Simulation summary

Task: estimate the DFT-LDA result for C2SiTi (P6_3mc).
Answer: computed direct band gap 0.959 eV

Task: estimate the DFT-LDA result for ordered Sn0.375Ge0.625Se (Cm) (Cm-type order, 75% pairs of dissimilar atoms).
Answer: computed direct band gap 0.803 eV

Q: What does HSEsol give for Cl2O (I4_1/amd) (at 2 GPa)?
A: The computed direct band gap is 2.965 eV.

Task: estimate the HSE06 hybrid DFT result for AuCuO (P2_1/m).
Answer: computed direct band gap 1.491 eV

Task: estimate the MS1 result for ordered Ga0.25Al0.75Sb0.25As0.75 (P3m1).
Answer: computed direct band gap 0.279 eV

Task: estimate the DD-RSH-CAM result for C4H4N8 (P21/c).
Answer: computed direct band gap 5.241 eV

Task: estimate the DD-PBE0 result for C6Cl6 (P21/c) (+1% biaxial strain in the (100) plane).
Answer: computed direct band gap 6.145 eV

Q: What does GW (G₀W₀@r²SCAN) give for ordered Cd0.4Zn0.6Se0.6Te0.4 (R3m) (at 1 GPa)?
A: The computed direct band gap is 1.019 eV.

Task: estimate the MS2 result for Br2Ca2FH (P-4m2).
Answer: computed direct band gap 4.869 eV

Q: What does HSE06 hybrid DFT give for NbO6VZn (Cm) (uniaxial strain ∥ [100]: -2%)?
A: The computed direct band gap is 4.057 eV, the energy difference ΔE with respect to the unstrained lattice is 2.011 meV per atom and the applied uniaxial stress (σ > 0 for tension) is -2.492 GPa.

Task: estimate the PBE0@PBE result for Hf2GeSiO8 (I-4).
Answer: computed direct band gap 7.517 eV

Q: What does TPSS give for ordered Ga0.2Al0.8P0.4As0.6 (R3m) (strained +5.4% in shear between [11-20] and [0001])?
A: The computed direct band gap is 1.654 eV.

Q: What does HSE06 hybrid DFT give for LuO6SbZr (P312) (same cell size and shape as LaZrSbO6)?
A: The computed direct band gap is 4.553 eV.

Task: estimate the HSE12 result for α-PbO2 (Pbcn) (-2.4% uniaxial strain along [100]).
Answer: computed direct band gap 0.460 eV

Task: estimate the HSE06 hybrid DFT result for marcasite FeS2 (Pnnm) (ε = +2.4% along [010], all other strain components zero).
Answer: computed direct band gap 2.904 eV

Q: What does HSE06+D3 give for C5H7I2N5 (Pnma)?
A: The computed direct band gap is 2.857 eV.

Task: estimate the HSE06 hybrid DFT result for Fe3AlInSi3 (P-1) (+1% biaxial strain in the (001) plane).
Answer: computed direct band gap 1.113 eV, energy difference ΔE with respect to the unstrained lattice 2.726 meV per atom and average in-plane stress (σxx + σyy)/2 (tensile > 0) 3.589 GPa

Q: What does GFN1-xTB (tight binding) give for Si3GeC6 (Cm) (+2.4% uniaxial strain along [100], other dimensions held)?
A: The computed direct band gap is 1.488 eV.

Task: estimate the HSE06 hybrid DFT result for Bi2Se3 (P31c).
Answer: computed direct band gap 1.312 eV
Experiment gives Bi2Se3 (tetradymite type, R-3m) a band gap of 0.28 eV.

Q: What does B1WC give for C14H18Br2At2N2 (P-1) (uniaxial strain ∥ [100]: +0.75%)?
A: The computed direct band gap is 3.457 eV.

Q: What does DFT-LDA give for As2CsMg3PZn (Pmm2) (biaxially strained by -0.5% in the (010) plane)?
A: The computed direct band gap is 0.989 eV.

Q: What does HSE06 hybrid DFT give for SrNb2O6 (P-31m) (-2.4% biaxial strain in the (0001) plane)?
A: The computed direct band gap is 5.467 eV and the average in-plane stress (σxx + σyy)/2 (tensile > 0) is -8.183 GPa.
Experimentally, unstrained SrNb2O6 (P21/c) has a band gap of 4.18 eV (powder, UV-vis diffuse reflectance absorption edge).

Task: estimate the r²SCAN+D3(BJ) result for AsS2 (C2/m).
Answer: computed direct band gap 1.305 eV

Q: What does HSE06+D3 give for COSe (R3m)?
A: The computed direct band gap is 5.476 eV, the Hill-averaged shear modulus GH is 2.58 GPa, the Hill-averaged Young's modulus is 6.47 GPa, the stiffness matrix element C11 is 6.76 GPa, the stiffness matrix element C12 is 2.57 GPa and the stiffness matrix element C13 is 0.64 GPa.